Calculations on Ag2PdO2 in Immm, orthorhombic with PBE yield a lattice constant a of 3.045 Å, a lattice constant b of 4.568 Å and a lattice constant c of 10.264 Å. In experiments on it, a = 3.008, b = 4.555, c = 9.898 Å (diffraction, on the paper's own axes).
Calculations on filled skutterudite PrFe4P12 with r2SCAN yield a lattice constant a of 7.798 Å. Measurements on it find a = 7.815 Å (filled skutterudite).
Calculations on hexagonal TaB2 with BLYP yield a lattice constant a of 3.104 Å and a lattice constant c of 3.416 Å. In the lab, it shows a = 3.078, c = 3.265 Å (AlB2 type).
Calculations on ThSi2 in P6/mmm with PBE yield a lattice constant a of 4.132 Å and a lattice constant c of 4.159 Å. When it is measured, a = 4.136, c = 4.126 Å (AlB2 type, low-temperature form).
With LAK, we obtain for β-FeB in Pnma a lattice constant a of 5.668 Å, a lattice constant b of 2.966 Å and a lattice constant c of 4.210 Å. Measurements on it find a = 5.502, b = 2.948, c = 4.06 Å (300 K, diffraction, on the paper's own axes).
With PBE+D3, we obtain for C15 NbCr2 a lattice constant a of 6.878 Å. When it is measured, a = 6.99 Å (MgCu2 type).
Calculations on Rb3Nb2AsSe11 in Cc, monoclinic with RPBE yield a lattice constant a of 15.931 Å, a lattice constant b of 14.572 Å, a lattice constant c of 10.681 Å and a cell angle β of 96.80 degrees.
With PBE+D3, we obtain for L21 Ru2TiSi a lattice constant a of 5.935 Å. In the lab, Ru2TiSi (Fm-3m) shows a = 5.96 Å (L2_1, powder, XRD Rietveld refinement).
Calculations on Li2EuGeS4 in I-42m, tetragonal with LDA yield a lattice constant a of 6.410 Å and a lattice constant c of 7.354 Å. As measured, Li2EuGeS4 (I-42m) has a = 6.545, c = 7.696 Å (tetragonal, 173 K).
Calculations on SrAl2O4 in P21 with PBE yield a lattice constant a of 5.212 Å, a lattice constant b of 8.915 Å, a lattice constant c of 8.545 Å and a cell angle β of 93.57 degrees. In experiments on it, a = 8.447, b = 8.816, c = 5.163 Å (diffraction, on the paper's own axes).
Calculations on KPb2Cl5 in P21/c, monoclinic with r2SCAN+rVV10 (remark: it relaxed far from the starting structure) yield a lattice constant a of 8.810 Å, a lattice constant b of 7.871 Å, a lattice constant c of 12.409 Å and a cell angle β of 89.98 degrees.
Calculations on pyrite-type RhSe2 in Pa-3 with revPBE+D3 yield a lattice constant a of 5.980 Å. Experiment gives it a = 6.002 Å (pyrite, 66.7 at.% Se, X-ray powder diffraction).
With r2SCAN, we obtain for Cu3SbSe3 in Pnma a lattice constant a of 8.010 Å, a lattice constant b of 10.606 Å and a lattice constant c of 6.832 Å. In experiments on Cu3SbSe3 (Pnma), a = 7.981, b = 10.604, c = 6.834 Å (powder, X-ray diffraction, on the paper's own axes).
Calculations on SmAlO3 in Pnma, orthorhombic with r2SCAN yield a lattice constant a of 5.291 Å, a lattice constant b of 7.471 Å and a lattice constant c of 5.283 Å. In experiments on SmAlO3 (Pnma), a = 5.29, b = 7.474, c = 5.291 Å (diffraction, on the paper's own axes).
Calculations on BaGa2Si2O8 in C2/c, monoclinic with LDA yield a lattice constant a of 13.333 Å, a lattice constant b of 13.101 Å, a lattice constant c of 8.628 Å and a cell angle β of 100.85 degrees.
With r2SCAN, we obtain for defect chalcopyrite HgIn2Se4 a lattice constant a of 5.943 Å and a lattice constant c of 11.661 Å. Experimentally, it has a = 5.764, c = 11.8 Å (defect chalcopyrite, 298 K).
With HSE06, we obtain for L12 YPd3 in Pm-3m, cubic a lattice constant a of 4.096 Å. In experiments on it, a = 4.074 Å (AuCu3 I type (L1_2)).
Calculations on HoRh2 in Fd-3m, cubic with r2SCAN+D4 yield a lattice constant a of 7.438 Å. In experiments on HoRh2 (Fd-3m), a = 7.426 Å (C15 Cu2Mg type).
With r2SCAN+U, we obtain for Co3Al2Si3O12 in Ia-3d a lattice constant a of 11.456 Å. Experiment gives Co3Al2Si3O12 (Ia-3d) a = 11.46 Å (diffraction).
Calculations on Fe2P-type Pt2Ge in P-62m, hexagonal with SCAN yield a lattice constant a of 6.687 Å and a lattice constant c of 3.519 Å. In the lab, it shows a = 6.683, c = 3.527 Å (Fe2P type).
With r2SCAN+D3, we obtain for Ba2YbTaO6 in Fm-3m, cubic a lattice constant a of 8.376 Å. As measured, Ba2YbTaO6 (Fm-3m) has a = 8.39 Å (diffraction).
Calculations on Ba2In2Se5 in Pbca with PBEsol yield a lattice constant a of 12.208 Å, a lattice constant b of 13.540 Å and a lattice constant c of 13.095 Å. When it is measured, a = 12.225, b = 13.657, c = 13.182 Å (diffraction, on the paper's own axes).
With LDA, we obtain for GaN a lattice constant a of 3.152 Å and a lattice constant c of 5.138 Å. When GaN (P63mc) is measured, a = 3.189, c = 5.186 Å (wurtzite, quoted experimental value).
With HSE06, we obtain for rock-salt NiO a lattice constant a of 4.175 Å. In the lab, NiO (Fm-3m) shows a = 4.17 Å (powder XRD).
Calculations on skutterudite CoAs3 in Im-3 with PBE+D3 yield a lattice constant a of 8.169 Å. Experimentally, CoAs3 (Im-3) has a = 8.204 Å (skutterudite, 298 K, powder X-ray diffraction).
Calculations on NaCl-type CaTe with LDA yield a lattice constant a of 6.213 Å. In experiments on it, a = 6.35 Å (NaCl type, 298 K).
Calculations on LiAlO2 in P41212, tetragonal with AM05 yield a lattice constant a of 5.193 Å and a lattice constant c of 6.279 Å. Experiment gives it a = 5.169, c = 6.268 Å (γ, tetragonal).
Calculations on LiNb3O8 in P21/c with r2SCAN0 yield a lattice constant a of 7.434 Å, a lattice constant b of 4.995 Å, a lattice constant c of 15.233 Å and a cell angle β of 107.41 degrees. In the lab, LiNb3O8 (P21/c) shows a = 7.459, b = 5.034, c = 15.27 Å (crystal structure determination, on the paper's own axes).
Calculations on TlTaS3 in Pnma, orthorhombic with r2SCANh yield a lattice constant a of 9.347 Å, a lattice constant b of 3.518 Å and a lattice constant c of 14.448 Å. When it is measured, a = 9.228, b = 3.503, c = 14.209 Å (diffraction, on the paper's own axes).
With r2SCAN, we obtain for orthorhombic LaScO3 in Pnma, orthorhombic a lattice constant a of 5.796 Å, a lattice constant b of 8.097 Å and a lattice constant c of 5.678 Å. When it is measured, a = 5.794, b = 8.095, c = 5.678 Å (295 K, on the paper's own axes).
Calculations on L21 Ni2MnIn with vdW-DF2 yield a lattice constant a of 6.223 Å. As measured, it has a = 6.071 Å (L2_1, X-ray diffraction).
Calculations on rock-salt SnTe in Fm-3m, cubic with r2SCAN yield a lattice constant a of 6.372 Å. Experimentally, SnTe (Fm-3m) has a = 6.31 Å (rocksalt).